crystal	space group	system	method	result	measured
CaF2-type cobalt disilicide	-	+0.5% biaxial strain in the (001) plane	LDA	atomic volume 12.3 A^3/atom	unstrained CoSi2 (Fm-3m): volume 12.87 Å³/atom (diffraction)
Mo2S2SeTe	No. 156	-1% uniaxial strain along [11-20]	HSE06	computed minimum direct band gap 0.992 eV	-
K2CaH2Br2	No. 123	-	MACE-MPA-0+D3(BJ) (machine-learned potential)	elastic stiffness c11 45.34 GPa; elastic stiffness c12 15.96 GPa; elastic stiffness c13 0.72 GPa; elastic stiffness c33 24.64 GPa; elastic stiffness c44 -0.10 GPa	-
In2GaAlO6	Cm	-	MACE-MPA-0+D3(BJ) (machine-learned potential)	min. optical phonon freq. at Γ (imag. as negative) 59.50 1/cm	-